DFT results

According to DFT-PBE, Na2Co3Au (P63/mmc) has a ΔEf of 0.28 eV/atom.

According to DFT-r2SCAN, Sn3Si5C4Ge4 (No. 156) (at 7.5 GPa) has a cell volume per atom of 16.6 Å3/atom.

At the DFT-PBEsol level, Au2Ge (No. 227) shows a cell volume per atom of 19.3 Å3/atom.

At the SevenNet-l3i5+D3(BJ) (machine-learned potential) level, zinc blende indium phosphide (No. 216) (+2.4% biaxial strain in the (001) plane) shows a softest optical mode frequency at q = 0 (negative if unstable) of 326.1 cm^-1.

At the MACE-MPA-0 (machine-learned potential) level, AlCu (No. 166) (-3% biaxial strain in the (0001) plane) shows a strain energy of 16.68 meV/atom and a mean in-plane normal stress in the tension-positive convention of -7.030 GPa.

In the lab, CrVO4 (Cmcm) shows an ordered moment of 2.1 μB (for Cr, 4.2 K). At the r2SCAN+rVV10 level, orthorhombic chromium vanadate (No. 63) (remark: not the ground state) shows a maximum spin magnetic moment on a single atom of 2.785 μ_B.

Measurements on unstrained ZnO (P63mc) find a volume of 11.80 Å³/atom (diffraction). According to Tersoff (force field), zincite (zinc oxide) (-1% uniaxial strain along [1-100]) has a cell volume per atom of 11.8 Å3/atom.

According to revPBE, MnCo (No. 221) has a net magnetization of 2.02 μ_B/atom.

As measured, unstrained HfSe2 (P-3m1) has a band gap of 1.13 eV. At the r2SCAN+rVV10 level, 1T-hafnium diselenide (No. 164) (-0.5% biaxial strain in the (0001) plane) shows a computed VBM–CBM gap of 0.73 eV.

At the DFT (LDA) level, TiSn3S4Se4 (No. 156) (-1.5% biaxial strain in the (0001) plane) shows a computed VBM–CBM gap of 0.00 eV.

At the DFT-PBE level, In2GaAl5N8 (P3m1) shows an electron effective mass of 0.23 m₀.

According to DFT-r2SCAN, Sn3Ge2SiN8 (Pm) has a unit-cell parameter a of 8.367 Å, a cell length b of 3.216 Å, a length of lattice vector c of 8.436 Å, a ρ_calc of 5.397 g/cm3, a mean NN distance of 1.861 Å and an angle β between the conventional lattice vectors a and c of 119.6 deg.

According to PET-OMat-S (machine-learned potential), La4HfZr2O12 (No. 148) (+1% uniaxial strain along [11-20]) has a strain energy of 0.918 meV/atom and a stress along the uniaxial loading direction (positive for tension) of 2.090 GPa.

At the DFT-r2SCAN level, TaMo3C4 (No. 221) shows a compression modulus of 346 GPa.

At the r2SCAN+rVV10 level, RuPdGeSi (No. 4) shows a DOS near EF (about ±0.2 eV) of 0.130 states/eV per atom.

At the MACE-MPA-0 (machine-learned potential) level, CoNiSi2Sb2 (No. 160) shows an elastic constant C44 of 40.70 GPa.

At the DFT-PBEsol level, KCdI3 (No. 221) shows a softest optical mode frequency at q = 0 (negative if unstable) of -37.07 cm^-1.

At the DFT (LDA) level, MgCdZn2Te4 (Cm) (+0.75% biaxial strain in the (001) plane) shows a cell volume per atom of 30.4 Å3/atom.

At the DFT-PBEsol level, ZnNi2O4 spinel (-2% biaxial strain in the (111) plane) shows a computed VBM–CBM gap of 0.00 eV.

At the PET-OMAD-S (machine-learned potential) level, SrGeSb (No. 146) shows a cell volume per atom of 30.2 Å3/atom.

According to DFT-PBEsol, K2Hg2PSb (No. 187) has a ρ_calc of 5.673 g/cm3, a mean NN distance of 2.963 Å, a unit-cell parameter a of 4.623 Å, a length of lattice vector c of 9.998 Å and an avg. NN distance at the P site (3 neighbors) of 2.669 Å.

At the MACE-MPA-0 (machine-learned potential) level, YTlGe (No. 63) shows a ΔEf of -0.37 eV/atom.

According to PBE+D3(BJ), Bi3SbTe6 (No. 8) (-2% biaxial strain in the (100) plane) has a unit-cell parameter a of 20.71 Å, a cell length b of 4.269 Å, a length of lattice vector c of 7.403 Å, a ρ_calc of 7.737 g/cm3, a mean NN distance of 3.052 Å and a min. Bi–1NN distance of 3.037 Å.

At the DFT-PBEsol level, Sn5Si6 (No. 15) (at 8 GPa) shows a unit-cell parameter a of 8.790 Å, a cell length b of 8.441 Å, a length of lattice vector c of 11.59 Å, a ρ_calc of 5.953 g/cm3, a mean NN distance of 2.527 Å and a min. Sn–1NN distance of 2.666 Å.